DFT results

| formula | space group | theory | result | lab value |
|---|---|---|---|---|
| AlGaS2F2 | Pm | HSE06+D3 | crystallographic density Dx 2.840 g cm⁻³; average nearest-neighbor distance 1.897 Å; mean shortest distance from Al to any other atom 1.651 Å | - |
| LiBa4B3N6 | Im-3m | DFT (r2SCAN) | crystallographic density Dx 4.607 g cm⁻³; average nearest-neighbor distance 1.864 Å; a-axis length 7.856 Å; average Ba-site bond length (6 nearest neighbors) 2.845 Å | density = 4.564 g/cm³ (cubic, X-ray density), a = 7.88 Å (powder, X-ray diffraction) |
| Hf2NbV5S12 | P1 | hybrid DFT (HSE06) | crystallographic density Dx 4.565 g cm⁻³; average nearest-neighbor distance 2.336 Å; a-axis length 7.587 Å; lattice constant b 7.597 Å; lattice constant c 7.683 Å; mean nearest-neighbour (NN) distance of niobium for a coordination number of 9 2.656 Å | - |
| Cs2ZnF4 | I4/mmm | DFT (r2SCAN) | crystallographic density Dx 5.123 g cm⁻³; average nearest-neighbor distance 2.322 Å; a-axis length 4.267 Å; lattice constant c 14.50 Å; average Cs-site bond length (9 nearest neighbors) 3.034 Å | - |
| sodium azide | P4/mmm | DFT (r2SCAN) | crystallographic density Dx 2.046 g cm⁻³; average nearest-neighbor distance 1.550 Å; a-axis length 3.191 Å; lattice constant c 5.182 Å; average Na-site bond length (8 nearest neighbors) 2.661 Å | NaN3 (hexagonal, R-3m): density = 1.846 g/cm³ (293 K) |
| silver dicyanamide | Cmcm | HSE06+D3 | crystallographic density Dx 3.120 g cm⁻³; average nearest-neighbor distance 1.329 Å; a-axis length 3.608 Å; lattice constant b 6.342 Å; lattice constant c 16.18 Å; average Ag-site bond length (2 nearest neighbors) 2.037 Å | - |
| ZnCd2C3N6 | C2/m | DFT (r2SCAN) | crystallographic density Dx 4.622 g cm⁻³; average nearest-neighbor distance 1.497 Å; a-axis length 5.967 Å; lattice constant b 10.34 Å; lattice constant c 5.174 Å; β (conventional cell) 112.6 degrees | - |
| La3Y3Zn3AlTl2 | Imm2 | DFT (r2SCAN) | crystallographic density Dx 6.845 g cm⁻³; average nearest-neighbor distance 3.208 Å; a-axis length 5.314 Å; lattice constant b 15.96 Å; lattice constant c 7.524 Å; average Tl-site bond length (8 nearest neighbors) 3.282 Å | - |